Simulation summary

Crystal	Space group	Case	Method	Result	experimental value
Co2NiCu	P-6m2	-	DFT (LDA)	magnetic moment 1.01 Bohr magnetons per atom	-
rhombohedral GeMo<sub>2</sub>SnTe<sub>6</sub>	R3, #146	-1.5% (0001) biaxial strain	DFT (r2SCAN)	mean density of states in a window of roughly ±0.2 eV centred on E<sub>F</sub> 0.453 states/eV per atom; spin polarisation near the Fermi level 66.92 %; largest local spin magnetic moment μ<sub>spin</sub> 2.215 μB	-
rhombohedral Ge<sub>3</sub>Sn<sub>3</sub>N<sub>8</sub>	R-3m, #166	-1% (11-20) biaxial strain	DFT-PBEsol	relative change in the (11-20) interplanar spacing 0.548 %	-
monoclinic Sn<sub>3</sub>SiO<sub>8</sub>	C2, #5	using the SiGe<sub>3</sub>O<sub>8</sub> cell parameters	DFT (LDA)	theoretical bandgap energy 1.93 eV	-
orthorhombic In<sub>2</sub>GaP<sub>3</sub>	Imm2, #44	using the In<sub>2</sub>GaAs<sub>3</sub> cell parameters	DFT (LDA)	θ<sub>D</sub> from elastic constants 325.4 K	-
face-centered cubic Pb	-	-	EAM (force field)	volume per atom 30.3 Å³/atom	volume 30.33 Å³/atom (diffraction)
LaAl2BO6	R32	-	HSE06@PBE	theoretical smallest direct gap 4.835 eV	-
tetragonal NaAgB<sub>2</sub>Se<sub>4</sub>	I422, #97	-	HSE06@PBE	theoretical smallest direct gap 1.996 eV	-
cubic Al<sub>4</sub>SbAs<sub>3</sub>	P-43m, #215	-	PET-OMat-S+D3(BJ) (machine-learned potential)	G<sub>VRH</sub> 34.99 GPa; VRH-averaged elastic modulus E 89.48 GPa; elastic tensor component C<sub>11</sub> 98.10 GPa; elastic tensor component C<sub>12</sub> 51.95 GPa; elastic tensor component C<sub>44</sub> 46.27 GPa	-
rhombohedral Cd<sub>5</sub>Zn<sub>3</sub>SSe<sub>7</sub>	R3m, #160	-1.2% (0001) biaxial strain	Stillinger-Weber (force field)	elastic strain energy 3.006 meV/atom; mean in-plane normal stress in the tension-positive convention -1.599 GPa	-
orthorhombic HgInGaS<sub>4</sub>	Aem2, #39	-	DFT-PBEsol	formation enthalpy -0.50 eV/atom	-
hexagonal Mn<sub>3</sub>Co<sub>2</sub>Al<sub>3</sub>	P-6m2, #187	using the Mn<sub>3</sub>Ir<sub>2</sub>Al<sub>3</sub> cell parameters	DFT-PBE	average nearest-neighbour interatomic distance 2.505 angstrom; mean bond length between the Co site and its 11 nearest neighbours 2.660 angstrom	-